Computed values

According to MACE-MPA-0 (machine-learned potential), a (001)-oriented surface of HfZr₃O₈ (No. 71) (slab thickness = 3.5 Å) has a surface formation energy of 1.59 J/m2.
According to rev-vdW-DF2, a N_{O} center (site 10 of 10) in TaNbV₂O₁₀ (No. 6) (10% N-doped) has a net spin magnetisation per cell of 0.944 Bohr magnetons and a maximum spin magnetic moment on a single atom of 0.481 Bohr magnetons.
According to PBE, a (010)-oriented surface of monoclinic HfO₂ (slab thickness = 10.3 Å) (remark: doubtful: it includes the strain energy of another functional's geometry) has a surface formation energy of 2.56 J/m2.
According to r2SCAN, the (11-20) surface of NiCuSb2 (P-3m1) (4.0 Å film) has an electronic DOS in a window of about ±0.2 eV centered on the Fermi energy of 0.499 states/eV per atom.
According to MACE-MPA-0 (machine-learned potential), a Tiᵢ× center in ZrTiO₄ (No. 26) (supercell size: 24 atoms, reference: pure elements) (remark: doubtful) has an E_f of 0.34 eV.
At the PBEsol level, a (010)-oriented surface of GaAl₄As₅ (No. 8) (slab thickness = 8.0 Å) shows an electron affinity (EA) of 4.29 eV.
According to PBEsol, TaNbC2 (P4/mmm) has an a-axis length of 3.142 Å, a c lattice constant of 4.442 Å, a volumetric mass density of 11.28 g/cc, an average nearest-neighbour interatomic distance of 2.221 Å and a separation of the closest pair of atoms of 2.221 Å.
According to PBE, Sn₃Si₁₅Ge₁₆Sb₂ (No. 8) (middle pair) has a shortest Sb···Sb pair distance d_min of 5.475 Å.
At the r2SCAN level, a (112̄0)-oriented surface of GeSi₃ (No. 160) (slab thickness 7.8 Å, H-passivated) shows an electron affinity (EA) of 3.40 eV.
At the PET-OMat-S+D3(BJ) (machine-learned potential) level, ScIn4AlN6 (Pm) shows an E_f of -0.41 eV/atom.
At the RPBE+D3 level, a neutral Zn vacancy (site 2 of 2) in ZnTe (P63mc) (32-atom cell, Te-rich) (remark: doubtful: it includes the strain energy of another functional's geometry) shows an E_f of 1.02 eV.
At the PBEsol level, an Oᵢ× center in ScIn₂Al₃N₆ (No. 156) (36-atom supercell) shows a displacement d_max of the most displaced host atom of 0.569 Å.
According to HSE06@PBE, an atomically thin sheet of Ga₂TeSe (No. 160) (2 layers thick) has a calculated band gap of 1.58 eV. Experiment gives GaTe0.5Se0.5 (alloy, monoclinic, C2/m) a band gap of 1.8 eV (nanostructure, photoluminescence).
According to PBE, W₃Si₄Ge₂ (No. 42) has an E_f of -0.18 eV/atom.
At the r2SCAN level, a (0001)-oriented surface of hcp Mn (No. 194) (slab thickness = 4.0 Å) (remark: doubtful) shows a work function Φ of 4.88 eV. In experiments on Mn (I-43m), the work function is 3.76 eV (photoelectric).
According to HSE03, the (11-20) surface of wurtzite CdO (P63mc) (7.3 Å film) has an ionisation energy of 6.68 eV.